{"compound": "CsAu", "space_group": "Pm-3m", "system": "-2.4% biaxial strain in the (110) plane", "method": "PBEsol", "K0 [GPa]": 18}
{"compound": "trigonal AgCuTi2", "space_group": "P3m1", "method": "SevenNet-0 (machine-learned potential)", "K0 [GPa]": 109}
{"compound": "NbTa", "space_group": "Pm-3m", "method": "revPBE", "K0 [GPa]": 184}
{"compound": "cassiterite (SnO2)", "experiment": "bulk modulus = 212.3 GPa (single crystal, 298 K, ultrasonic pulse superposition)", "method": "PET-OMAD-S (machine-learned potential)", "K0 [GPa]": 182}
{"compound": "cubic RbBi2", "space_group": "Fd-3m", "method": "PBEsol", "K0 [GPa]": 34}
{"compound": "rhombohedral InBPSb", "space_group": "R3m", "system": "ε_biax = +1.5% in the (0001) plane", "method": "PBEsol", "K0 [GPa]": 70}
{"compound": "tetragonal PbSiGe2", "space_group": "P-4m2", "method": "PBEsol", "K0 [GPa]": 56}
{"compound": "rhombohedral GeC", "space_group": "R-3m", "system": "ε_biax = +2.4% in the (0001) plane", "method": "PBEsol", "K0 [GPa]": 133}
{"compound": "MgNiAs", "space_group": "F-43m", "method": "PET-OMAD-S (machine-learned potential)", "K0 [GPa]": 105}
{"compound": "cubic HgTe", "space_group": "F-43m", "experiment": "bulk modulus = 42.3 GPa", "method": "PBEsol", "K0 [GPa]": 42}
{"compound": "cubic NbFeSb", "space_group": "F-43m", "method": "PBEsol", "K0 [GPa]": 184}
{"compound": "beta-HGaO2", "method": "PET-OMAD-S (machine-learned potential)", "K0 [GPa]": 154}
{"compound": "trigonal Pb3STe2", "space_group": "P-3m1", "method": "PET-OMAD-S (machine-learned potential)", "K0 [GPa]": 45}
{"compound": "KF", "space_group": "Fm-3m", "experiment": "bulk modulus = 31.7 GPa (295 K, average of room-temperature measurements in Landolt-Börnstein)", "method": "LDA", "K0 [GPa]": 44}
{"compound": "chalcopyrite CuAlS2", "space_group": "I-42d", "system": "at the lattice parameters of CuGaS2", "experiment": "unstrained CuAlS2 (chalcopyrite, I-42d): bulk modulus = 94 GPa", "method": "PBEsol", "K0 [GPa]": 87}
{"compound": "cubic Sc3BSn", "space_group": "Pm-3m", "method": "PBEsol", "K0 [GPa]": 89}
{"compound": "hexagonal LaRu3B2", "space_group": "P6/mmm", "method": "PET-OMAD-S (machine-learned potential)", "K0 [GPa]": 212}
{"compound": "cubic TaTiRh6", "space_group": "Fm-3m", "method": "LDA", "K0 [GPa]": 293}
{"compound": "tetragonal GaBAs2", "space_group": "P-4m2", "method": "PBEsol", "K0 [GPa]": 97}
{"compound": "tetragonal TiAg3", "space_group": "P4/mmm", "method": "MACE-MPA-0 (machine-learned potential)", "K0 [GPa]": 90}
{"compound": "TaWN", "space_group": "P4/nmm", "method": "PET-OMAD-S (machine-learned potential)", "K0 [GPa]": 321}
{"compound": "cubic MgAgBi", "space_group": "F-43m", "method": "PBEsol", "K0 [GPa]": 60}
{"compound": "2H-ZnS", "system": "at 10 GPa", "experiment": "ZnS (P63mc) at ambient pressure: bulk modulus = 76.4 GPa (single crystal)", "method": "PBEsol", "K0 [GPa]": 121}
{"compound": "hexagonal ZrMoC2", "space_group": "P-6m2", "method": "PET-OMAD-S (machine-learned potential)", "K0 [GPa]": 271}